At the DFT (r2SCAN) level, phenacite-type trigermanium tetranitride shows a volumetric mass density of 5.27 g/cm^3, a signed distance to the hull of all other phases (positive above) of -155 meV per atom and an atomisation energy per atom of 4.56 eV atom⁻¹. In the lab, Ge3N4 (phase not stated) shows a density of 5.25 g/cm³ (300 K).
According to r²SCAN+rVV10, RbZnBi [P6₃/mmc] has a rigidity modulus of 17 GPa and a modulus of elasticity of 41 GPa.
At the DFT (r2SCAN) level, the (001) surface plane of CuAsSe [Pbcn] shows a WF of 5.15 eV.
According to r²SCAN+DMFT at 600 K with a fixed double counting, BaCo5As3 [Cmcm] has a DMFT magnetic-ion character of the band-edge states (lesser of the two edge values, 0 if there is no gap or a broad band defines it) of 0.00 %.
At the DFT (r2SCAN) level, the (331) surface of Rh7In [Fm-3m] shows a surface energy of 2.17 J m-2.
According to DFT (r2SCAN), the (203̄) surface plane of Gd₃Co₂Ge₄ [C2/m] has a WF of 3.49 eV.
According to DFT (r2SCAN), the (102) surface plane of chalcopyrite CaGeN₂ has a surface energy of 1.61 J m-2.
According to r²SCAN+rVV10, the (112̄0) surface plane of Ba₃Bi₂O₈ [R3̄m] has a surface energy of 0.69 J m-2.
At the DFT (r2SCAN) level, ZrTa2N [P4/nmm] shows a magnetic moment per atom of 0.00 μB/atom.
At the DFT (r2SCAN) level, Ra₃CrS₅ [P6₃/mcm] shows a magnetic moment per atom of 0.00 μB/atom.
According to AFQMC on cohesion (against r²SCAN), ZnIn2GeN4 [I-42m] has an auxiliary-field quantum Monte Carlo correction to the cohesive energy of 0.11 eV atom⁻¹.
At the r²SCAN+U+rVV10 level, Co₃Al₂Si₃O₁₂ [Ia3̄d] shows an atomic volume of 9.3 Å^3/atom. Experiment gives it a volume of 9.41 Å³/atom (diffraction).